Calculated properties

ordered H2Mg0.5Zn0.5O2 (space group #12), Cu_Mg, 1 in 4 by r2SCAN+D4 (remark: doubtful) => computed largest energy gap near the Fermi level 1.339 eV
In2GeSiO7 (space group #8), neutral V_O (site 4 of 5), 33-atom cell by revPBE => computed largest energy gap near the Fermi level 1.622 eV, computed occupied-unoccupied gap 1.622 eV
Ba4GeBr4 (space group #215), S_Br (site 2 of 2), 25% S by HSE06+D3(BJ) => computed largest energy gap near the Fermi level 0.696 eV, computed occupied-unoccupied gap 0.696 eV, total spin moment per cell 1 Bohr magnetons, largest local magnetic moment (spin contribution) 0.275 Bohr magnetons
ordered Mg0.25Cd0.5Zn0.25Te (space group #82), Bi_Te, 25% Bi by DFT (PBE) => computed largest energy gap near the Fermi level 0.473 eV, computed occupied-unoccupied gap 0.000 eV
rock-salt CsF (space group Fm-3m) by revTPSS => computed largest energy gap near the Fermi level 5.893 eV, computed occupied-unoccupied gap 5.893 eV; vs experimental value: band gap 9.9 eV
Li2TaNbO6 (space group R3), neutral Ta vacancy, 40-atom cell by DFT (PBE) => computed largest energy gap near the Fermi level 1.978 eV, computed occupied-unoccupied gap 0.000 eV
Al3In2ScN6 (space group #156) by HSEsol => computed largest energy gap near the Fermi level 1.754 eV, computed occupied-unoccupied gap 1.754 eV
GeSi9 (space group R3m) by DFT (PBE) => computed largest energy gap near the Fermi level 0.565 eV, computed occupied-unoccupied gap 0.565 eV
Cu2PdO4 (space group #15), neutral V_O, 28-atom cell by HSE03 => computed largest energy gap near the Fermi level 0.214 eV, computed occupied-unoccupied gap 0.214 eV
low quartz (SiO2) by DFT (PBE) => computed largest energy gap near the Fermi level 5.841 eV, computed occupied-unoccupied gap 5.841 eV; vs experimental value: band gap 9.0 eV (quartz, approximate)
AlGa5P6 (space group #156), Zn_Ga (site 3 of 5), 1 in 15 by DFT (PBEsol) => computed largest energy gap near the Fermi level 1.242 eV, computed occupied-unoccupied gap 0.000 eV
Ge5Si (space group #186) by PBE0 => computed largest energy gap near the Fermi level 1.135 eV, computed occupied-unoccupied gap 1.135 eV
brownmillerite In2Sr2O5 by r2SCAN+rVV10 => computed largest energy gap near the Fermi level 1.448 eV, computed occupied-unoccupied gap 1.448 eV
SnZrS3Se (space group #156), neutral S_Se, 24-atom cell by HSE06@PBE => computed largest energy gap near the Fermi level 1.408 eV, computed occupied-unoccupied gap 1.408 eV
theta-Al2O3, N_O (site 2 of 3), 5.56% N by DFT (PBEsol) => computed largest energy gap near the Fermi level 2.891 eV, computed occupied-unoccupied gap 1.357 eV; vs experimental value: undoped Al2O3 (θ, C2/m): band gap 7.4 eV
ordered Hf0.5Zr0.5O2 (space group #115), neutral Zr_Hf, 24-atom cell by HSE06@PBE => computed largest energy gap near the Fermi level 6.210 eV, computed occupied-unoccupied gap 6.210 eV
Na2Sb4O11 (space group #167) by r2SCAN0 => computed largest energy gap near the Fermi level 3.915 eV, computed occupied-unoccupied gap 3.915 eV
BaPbTi2O6 (space group Pmm2), neutral H interstitial, 30-atom cell by DFT (PBEsol) => computed largest energy gap near the Fermi level 2.066 eV, computed occupied-unoccupied gap 0.000 eV
GeSi7 (space group P21/m) by DFT (r2SCAN) => computed largest energy gap near the Fermi level 0.692 eV, computed occupied-unoccupied gap 0.692 eV
CsAs4F13 (space group #82), O_F (site 2 of 4), 1 in 26 by hybrid DFT (HSE06) => computed largest energy gap near the Fermi level 3.497 eV, computed occupied-unoccupied gap 2.402 eV, total spin moment per cell 1 Bohr magnetons, largest local magnetic moment (spin contribution) 0.277 Bohr magnetons
GeSb2Te4 (space group R3m) by HSE06@PBE => computed largest energy gap near the Fermi level 0.406 eV, computed occupied-unoccupied gap 0.406 eV
CrSiTe3, neutral Cr_Si in a sheet, 30-atom cell by HSEsol => computed largest energy gap near the Fermi level 0.650 eV, computed occupied-unoccupied gap 0.650 eV, total spin moment per cell 20 Bohr magnetons, largest local magnetic moment (spin contribution) 3.453 Bohr magnetons
Zn2SSe (space group R3m) by DFT (LDA) => computed largest energy gap near the Fermi level 1.564 eV, computed occupied-unoccupied gap 1.564 eV
SnHfS4 (space group #74), neutral V_S (next to 1 Hf and 2 Sn), 24-atom cell by HSE06@PBE => computed largest energy gap near the Fermi level 0.882 eV, computed occupied-unoccupied gap 0.882 eV
ilmenite SnMgO3 by PBE0@PBE => computed largest energy gap near the Fermi level 5.134 eV, computed occupied-unoccupied gap 5.134 eV; vs experimental value: SnMgO3 (phase not stated): optical gap 3.38 eV (film, direct allowed, spray-deposited from 1:1 Mg:Sn solution, annealed at 500 C, Tauc plot)
rock-salt GaN (space group Fm-3m) by WC => computed largest energy gap near the Fermi level 0.252 eV, computed occupied-unoccupied gap 0.252 eV; vs experimental value: GaN (wurtzite, P63mc): band gap 3.5 eV (300 K)
Lu2O3 (space group Ia-3), neutral O vacancy, 40-atom cell by DFT (PBEsol) (remark: doubtful) => computed largest energy gap near the Fermi level 2.256 eV, computed occupied-unoccupied gap 1.309 eV; vs experimental value: undoped Lu2O3 (Ia-3): band gap 5.5 eV (optical edge)
ordered W0.75Mo0.25Se1.5Te0.5 (space group #156), Sb_Te (site 2 of 2), 1 in 8 by r2SCAN+rVV10 (remark: doubtful: the moment doesn't fit the electron count, so bands are partly filled on this k-mesh) => computed largest energy gap near the Fermi level 0.694 eV, computed occupied-unoccupied gap 0.000 eV
ordered In0.75Ga0.25Se0.5S0.5 (space group #156), Sn_In (next to 1 In and 3 S), 1 in 12 by HSE03 => computed largest energy gap near the Fermi level 0.523 eV, computed occupied-unoccupied gap 0.000 eV
HfGeO4 (space group #65) by PBE0@PBE => computed largest energy gap near the Fermi level 3.974 eV, computed occupied-unoccupied gap 3.974 eV
3R-AlCuO2, Mn_Cu, 1 in 7 by DFT (PBEsol) => computed largest energy gap near the Fermi level 0.396 eV, computed occupied-unoccupied gap 0.141 eV
beta-NaS, neutral V_S, 32-atom cell by r2SCAN+D3(BJ) => computed largest energy gap near the Fermi level 1.794 eV, computed occupied-unoccupied gap 1.794 eV